Computed values

SnSi5 in No. 44, -1.5% [001] uniaxial strain by DFT-PBEsol -> cell parameter a 3.978 Å, lattice parameter b 11.93 Å, cell length c 5.535 Å, ρ 3.275 g/cm3, mean nearest-neighbour distance 2.377 Å, minimum first-shell distance around Sn 2.541 Å
hexagonal InGaO3 in P63/mmc by DFT (r2SCAN) -> cell parameter a 3.321 Å, cell length c 12.04 Å, ρ 6.713 g/cm3, mean nearest-neighbour distance 1.988 Å, minimum first-shell distance around Ga 1.917 Å, largest Ga–ligand distance in the first coordination shell 1.958 Å; vs measured: a = 3.31, c = 12.039 Å (database record of J. Inorg. Nucl. Chem. 30)
Na2AgPO4 in I-42m by DFT (r2SCAN) -> cell parameter a 4.872 Å, cell length c 9.170 Å, ρ 3.797 g/cm3, mean nearest-neighbour distance 1.829 Å
Sn2ZrS3Se3 in No. 156 by r2SCAN+D3(BJ) -> cell parameter a 3.744 Å, cell length c 18.20 Å, ρ 4.972 g/cm3, mean nearest-neighbour distance 2.632 Å, minimum first-shell distance around Se 2.684 Å, largest Se–ligand distance in the first coordination shell 2.689 Å
germanium dioxide in No. 72, at p = 6 GPa by HSE06+D3 (remark: doubtful: two programs disagree under rVV10) -> cell parameter a 5.112 Å, lattice parameter b 5.527 Å
CdBeGeO4 in No. 82 by DFT (r2SCAN) -> cell parameter a 4.810 Å, cell length c 7.259 Å, ρ 5.102 g/cm3, mean nearest-neighbour distance 1.727 Å, average nearest-neighbor distance around O (CN = 2) 1.689 Å
Zn3Cd4S5Te2 in No. 160, at p = 4.5 GPa by DFT (r2SCAN) -> cell parameter a 4.010 Å, cell length c 71.18 Å, ρ 5.335 g/cm3, mean nearest-neighbour distance 2.433 Å, minimum first-shell distance around Zn 2.296 Å, largest Zn–ligand distance in the first coordination shell 2.574 Å
GaAuTe2 in No. 1 by r2SCAN+D3(BJ) -> cell parameter a 4.339 Å, lattice parameter b 7.492 Å, cell length c 8.171 Å, ρ 7.359 g/cm3, mean nearest-neighbour distance 2.575 Å, minimum first-shell distance around Au 2.505 Å
Ag3Ga in Pm-3m, -0.8% biaxial strain in the (111) plane by DFT (r2SCAN) -> cell parameter a 4.064 Å, ρ 9.729 g/cm3, mean nearest-neighbour distance 2.859 Å, minimum first-shell distance around Ga 2.859 Å, largest Ga–ligand distance in the first coordination shell 2.889 Å, εzz (z normal to the (111) plane) 0.780 %
half-Heusler NbRuSb in F-43m by DFT (r2SCAN) -> cell parameter a 6.162 Å, ρ 8.962 g/cm3, mean nearest-neighbour distance 2.668 Å; vs measured: a = 6.137 Å (experimental value quoted from Evers et al.)
selenium in No. 12, at p = 1 GPa by r2SCAN+D3(BJ) -> cell parameter a 11.16 Å, lattice parameter b 7.811 Å, cell length c 5.504 Å, ρ 4.813 g/cm3, mean nearest-neighbour distance 2.157 Å, minimum first-shell distance around Se 2.155 Å; vs measured: Se (hexagonal-rhombohedral, gray, P3121) at ambient pressure: density = 4.8 g/cm³
AlGaN2 in No. 166, at p = 3 GPa by DFT (r2SCAN) -> cell parameter a 2.909 Å, cell length c 28.55 Å, ρ 5.937 g/cm3, mean nearest-neighbour distance 2.048 Å, minimum first-shell distance around Ga 2.079 Å, largest Ga–ligand distance in the first coordination shell 2.089 Å
SnPb3F4Br4 in Cm, -1.6% uniaxial strain along [010] by rVV10 -> cell parameter a 12.25 Å, lattice parameter b 8.870 Å, cell length c 6.656 Å, ρ 5.878 g/cm3, mean nearest-neighbour distance 2.583 Å, minimum first-shell distance around Sn 2.232 Å
scheelite-type barium tungstate in No. 88, (001) plane strained biaxially by +2% by DFT (r2SCAN) -> cell parameter a 5.757 Å, cell length c 12.43 Å, ρ 6.209 g/cm3, mean nearest-neighbour distance 1.944 Å, minimum first-shell distance around Ba 2.735 Å, largest Ba–ligand distance in the first coordination shell 2.854 Å; vs measured: unstrained BaWO4 (scheelite, I41/a): a = 5.614, c = 12.715 Å (303 K, X-ray powder diffraction); unstrained BaWO4 (tetragonal, I41/a): density = 6.4 g/cm³
zinc germanium phosphide in No. 21 by hybrid DFT (HSE06) -> cell parameter a 5.390 Å, lattice parameter b 5.391 Å, cell length c 5.525 Å, ρ 4.136 g/cm3, mean nearest-neighbour distance 2.354 Å, average nearest-neighbor distance around Ge (CN = 4) 2.354 Å; vs measured: ZnGeP2 (I-42d): density = 4.12 g/cm³ (single crystal)
Ga3In2As2Sb3 in No. 160, (10-10) plane strained biaxially by +0.5% by DFT (r2SCAN) -> cell parameter a 4.323 Å, cell length c 53.47 Å, ρ 5.465 g/cm3, mean nearest-neighbour distance 2.607 Å, minimum first-shell distance around Sb 2.652 Å, largest Sb–ligand distance in the first coordination shell 2.844 Å
ZrHfO in No. 156 by DFT (r2SCAN) -> cell parameter a 3.238 Å, cell length c 5.182 Å, ρ 10.08 g/cm3, mean nearest-neighbour distance 2.308 Å, minimum first-shell distance around Zr 2.336 Å, largest Zr–ligand distance in the first coordination shell 2.336 Å
HfSSe in P3m1, -2% biaxial strain in the (0001) plane by r2SCAN+D3(BJ) -> cell parameter a 3.617 Å, cell length c 24.38 Å, ρ 6.962 g/cm3, mean nearest-neighbour distance 2.577 Å, minimum first-shell distance around S 2.524 Å, largest S–ligand distance in the first coordination shell 2.538 Å
Al3Co2Ag in No. 123 by DFT (r2SCAN) -> cell parameter a 2.809 Å, cell length c 9.819 Å, ρ 6.573 g/cm3, mean nearest-neighbour distance 2.499 Å
TlLi2AsS4 in No. 121 by hybrid DFT (HSE06) -> cell parameter a 6.616 Å, cell length c 8.362 Å, ρ 3.824 g/cm3, mean nearest-neighbour distance 2.389 Å
TlNbOBr4 in C2, at 2 GPa by r2SCAN+rVV10 -> cell parameter a 12.53 Å, lattice parameter b 3.924 Å, cell length c 7.505 Å, ρ 5.987 g/cm3, mean nearest-neighbour distance 2.426 Å, minimum first-shell distance around Nb 1.777 Å; vs measured: TlNbOBr4 (C2): a = 13.049, b = 4.027, c = 7.706 Å (crystal structure determination, on the paper's own axes)
Al3InP4 in No. 38 by DFT (r2SCAN) -> cell parameter a 3.943 Å, lattice parameter b 7.889 Å, cell length c 11.15 Å, ρ 3.061 g/cm3, mean nearest-neighbour distance 2.386 Å
Pd2TiHf3 in No. 99 by DFT (r2SCAN) -> cell parameter a 3.223 Å, cell length c 10.66 Å, ρ 11.94 g/cm3, mean nearest-neighbour distance 2.831 Å, minimum first-shell distance around Hf 2.858 Å, largest Hf–ligand distance in the first coordination shell 3.493 Å
ZnRu3Ge2 in No. 123 by DFT (r2SCAN) -> cell parameter a 2.999 Å, cell length c 9.021 Å, ρ 10.52 g/cm3, mean nearest-neighbour distance 2.559 Å, average nearest-neighbor distance around Ge (CN = 8) 2.575 Å
AuLaSTe in No. 166 by rVV10 -> cell parameter a 4.736 Å, cell length c 36.37 Å, ρ 6.989 g/cm3, mean nearest-neighbour distance 2.808 Å
AlB2-type scandium diboride in No. 191, (0001) plane strained biaxially by +0.8% by DFT-PBEsol -> cell parameter a 3.153 Å, cell length c 3.478 Å, ρ 3.691 g/cm3, mean nearest-neighbour distance 2.053 Å, minimum first-shell distance around Sc 2.518 Å, largest Sc–ligand distance in the first coordination shell 2.518 Å; vs measured: unstrained ScB2 (AlB2 type, P6/mmm): a = 3.146, c = 3.517 Å, density = 3.67 g/cm³ (298 K)
CuAg2Mg in No. 139 by DFT (r2SCAN) -> cell parameter a 4.059 Å, cell length c 7.757 Å, ρ 7.889 g/cm3, mean nearest-neighbour distance 2.807 Å, minimum first-shell distance around Mg 2.807 Å, largest Mg–ligand distance in the first coordination shell 2.870 Å
Pd5Ge in No. 12 by DFT-PBEsol -> cell parameter a 8.956 Å, lattice parameter b 4.219 Å, cell length c 5.360 Å, ρ 11.48 g/cm3, mean nearest-neighbour distance 2.525 Å, β (conventional cell) 120.3 deg
VTaCu6Te8 in No. 115 by DFT (r2SCAN) -> cell parameter a 8.391 Å, cell length c 5.932 Å, ρ 6.497 g/cm3, mean nearest-neighbour distance 2.578 Å
AlMo2 in No. 164 by DFT (r2SCAN) -> cell parameter a 4.422 Å, cell length c 2.714 Å, ρ 7.909 g/cm3, mean nearest-neighbour distance 2.663 Å, average nearest-neighbor distance around Mo (CN = 14) 2.900 Å
CuNbO3 in C2/m by DFT (r2SCAN) -> cell parameter a 9.544 Å, lattice parameter b 8.549 Å, cell length c 6.745 Å, ρ 4.935 g/cm3, mean nearest-neighbour distance 1.838 Å, β (conventional cell) 90.48 deg; vs measured: a = 9.499, b = 8.439, c = 6.768 Å (powder X-ray diffraction, on the paper's own axes)
SnTl2Te in No. 122 by DFT (r2SCAN) -> cell parameter a 6.745 Å, cell length c 13.82 Å, ρ 6.922 g/cm3, mean nearest-neighbour distance 2.903 Å